First-principles data

| Compound | Space group | System | Method | Remark | Result | expt. |
|---|---|---|---|---|---|---|
| Pb8SSe6Te | Cmmm, no. 65 | P(Se) center (site 2 of 2), 1 of 12 replaced | HSE06 | - | calculated largest eigenvalue gap in the neighborhood of the Fermi level 0.526 eV; calculated E_LUMO − E_HOMO 0.000 eV | - |
| Ba3SSe2 | C2/c, no. 15 | neutral V(Ba) center (site 2 of 2), supercell size: 36 atoms | PBEsol | doubtful: the moment doesn't fit the electron count, so bands are partly filled on this k-mesh | calculated largest eigenvalue gap in the neighborhood of the Fermi level 2.023 eV; calculated E_LUMO − E_HOMO 0.000 eV | - |
| MgTlF3 | Pm-3m | neutral Tl vacancy, 40-atom cell | PBE0 | doubtful: differences from other cells or methods may come from unequal k-meshes, smearings or other settings | calculated largest eigenvalue gap in the neighborhood of the Fermi level 5.277 eV; M_tot per cell 1 μB; maximum atom-resolved spin moment 0.113 μB | - |
| CaMgS2O8 | P-3m1, no. 164 | Au(Mg) center, 1 of 6 replaced | HLE17 | - | calculated largest eigenvalue gap in the neighborhood of the Fermi level 4.710 eV; calculated E_LUMO − E_HOMO 0.000 eV | - |
| 1T-platinum disulfide | - | - | evGW0@PBEsol | - | calculated largest eigenvalue gap in the neighborhood of the Fermi level 1.208 eV; calculated E_LUMO − E_HOMO 1.208 eV | band gap 0.7 eV (powder, quoted from Hulliger) |
| Al5PSb4 | R3m, no. 160 | - | HSE06 | - | calculated largest eigenvalue gap in the neighborhood of the Fermi level 0.968 eV; calculated E_LUMO − E_HOMO 0.968 eV | - |
| K3NO3 | I4cm, no. 108 | Cl(O) center (6-fold site), 1 of 12 replaced | HSE06 | doubtful | calculated largest eigenvalue gap in the neighborhood of the Fermi level 0.872 eV | - |
| magnesium sulfide (MgS) | P42/mnm, no. 136 | - | HSE06 | - | calculated largest eigenvalue gap in the neighborhood of the Fermi level 4.516 eV; calculated E_LUMO − E_HOMO 4.516 eV | - |
| Si5C7 | Pm, no. 6 | neutral V(C) center (site 6 of 7), supercell size: 24 atoms | r²SCAN0 | - | calculated largest eigenvalue gap in the neighborhood of the Fermi level 1.118 eV; calculated E_LUMO − E_HOMO 1.118 eV | - |
| Cu2PtC6N8H6 | P-3m1, no. 164 | neutral C(Cu) center, supercell size: 69 atoms | TASK | - | calculated largest eigenvalue gap in the neighborhood of the Fermi level 2.011 eV; calculated E_LUMO − E_HOMO 2.011 eV | - |
| tetradymite-type Sb2SeTe2 | - | P(Sb) center, 1 of 14 replaced | HISS | - | calculated largest eigenvalue gap in the neighborhood of the Fermi level 0.606 eV; calculated E_LUMO − E_HOMO 0.606 eV | undoped Sb2SeTe2 (R-3m): band gap 0.34 eV (296 K, optical transmission) |
| InAl5PAs5 | P1, no. 1 | neutral In(i) center, supercell size: 36 atoms | optB88-vdW | - | calculated largest eigenvalue gap in the neighborhood of the Fermi level 0.463 eV; calculated E_LUMO − E_HOMO 0.000 eV | - |